Calculated properties

We ran MACE-MPA-0 (machine-learned potential) on NbIr3 (Pm-3m) and found that its longitudinal sound speed in the polycrystalline material is 5.939 km/s, its shear sound speed (polycrystalline) is 3.327 km/s and its θD from the mean sound velocity is 445.0 K. We ran MEAM (force field) on alpha-chromium and found that its longitudinal sound speed in the polycrystalline material is 7.033 km/s, its shear sound speed (polycrystalline) is 4.149 km/s and its θD from the mean sound velocity is 598.5 K. As measured, Cr (Im-3m) has a longitudinal speed of sound of 6.61 km/s (at 293 K), a transverse speed of sound of 3999 m/s (bcc, polycrystal) and a Debye temperature of 630 K (bcc).